DFT results

compound & symmetry & case & method & remark & result & experimental value \\
\hline
MoSi4C5 & No. 160 & - & r²SCAN & - & density of states N(E) averaged over approximately EF ± 0.2 eV 0.128 states/eV per atom & - \\
HgLi2SiSe4 & No. 40 & - & PBEsol+D3(BJ) & - & electron effective mass m* 0.13 mₑ & - \\
Cd3MgSe3Te & No. 25 & (001) biaxial strain, ε = +1% & r²SCAN & - & strain energy 1.482 meV atom⁻¹; average in-plane stress (σxx + σyy)/2 (tensile > 0) 1.151 GPa & - \\
FeAsO4 & I41/a & at 6 GPa & r²SCAN+rVV10 & - & largest local magnetic moment (spin contribution) 4.098 μB & FeAsO4 (P21/c) at ambient pressure: ordered moment 4.01 μB (for Fe, 4.2 K, time-of-flight neutron powder diffraction) \\
α-V2Zn2O7 & - & at a pressure of 1.5 GPa & PBEsol & - & volume 12.9 Å³/atom & V2Zn2O7 (C2/m) at ambient pressure: volume 12.71 Å³/atom (diffraction) \\
Ni-Cu compound Ni5Cu7 & No. 156 & biaxially strained by +2.4% in the (0001) plane, cell otherwise fixed & PET-OMat-S (machine-learned potential) & - & strain energy 14.86 meV atom⁻¹; average in-plane stress (σxx + σyy)/2 (tensile > 0) 8.303 GPa & - \\
tantalum niobium cobalt phosphide (TaNb3Co4P4) & No. 6 & at a pressure of 9 GPa & PBEsol & - & density of states N(E) averaged over approximately EF ± 0.4 eV 0.678 states/eV per atom & - \\
PbLi2PH & No. 63 & - & HSE06 & - & theoretical energy band gap 0.00 eV & - \\
Co4Cu5Ni & P2/m & +1.6% uniaxial strain along [100], other dimensions held & PBEsol & - & magnetic moment per atom 0.70 μB/atom & - \\
scandium manganese germanide (ScMnGe) & No. 129 & - & r²SCAN & - & density of states N(E) averaged over approximately EF ± 0.2 eV 0.493 states/eV per atom; degree of spin polarisation around EF -52.27 %; largest local magnetic moment (spin contribution) 3.886 μB & - \\
Cd2GaBiO6 & R3 & - & SevenNet-0 (machine-learned potential) & - & ΔHf -1.16 eV per atom & - \\
PtHf2Se4Te2 & No. 8 & - & MS-B86bl & doubtful: it includes the strain energy of another functional's geometry & ΔHf -0.85 eV per atom & - \\
lanthanum platinum arsenide (La2PtAs2) & No. 194 & - & PET-OMAD-S (machine-learned potential) & - & volume 24.6 Å³/atom & - \\
Al-W-Mo compound Al4W2Mo3 & No. 164 & - & WC & - & density of states N(E) averaged over approximately EF ± 0.2 eV 0.902 states/eV per atom & - \\
CdSrSCl2 & No. 10 & - & r²SCAN & doubtful: it includes the strain energy of another functional's geometry & ΔHf -1.85 eV per atom & - \\
AlInPSb & No. 17 & - & PBE0-1/3 & - & theoretical minimum direct band gap 1.997 eV & - \\
cadmium lanthanum manganese oxide (CdLa2MnO6) & No. 148 & - & r²SCAN+rVV10 & - & bulk elastic modulus 159 GPa & - \\
MoFeIr2 & P4/mmm & - & r²SCAN & without LO-TO splitting & highest phonon wavenumber at q = 0 (without LO–TO splitting) 205 cm^-1 & - \\
ordered W0.25Mo0.75 & No. 225 & at a pressure of 5 GPa & PBEsol & - & VRH shear modulus G 142.4 GPa; E_Hill 370.8 GPa; elastic constant C11 541.3 GPa; elastic constant C12 197.4 GPa; elastic constant C44 125.5 GPa; ν (Hill average) 0.302 & - \\
Zr6Hf2ON & No. 225 & -0.5% uniaxial strain parallel to [110] & TM & - & theoretical energy band gap 0.00 eV & - \\
hafnium tungsten selenide (HfW2Se8) & No. 164 & - & LDA & - & volume 27.0 Å³/atom & - \\
Cs2UI6 & Fm-3m & - & PBEsol+SOC & doubtful & density of states N(E) averaged over approximately EF ± 0.2 eV 0.737 states/eV per atom & - \\
cubic double perovskite AlSr2SbO6 & - & - & GW (G0W0@PBE) & - & theoretical energy band gap 4.33 eV & - \\
Ca2FeRu3Si2P2 & Iba2 & - & r²SCAN & - & volume 15.9 Å³/atom & - \\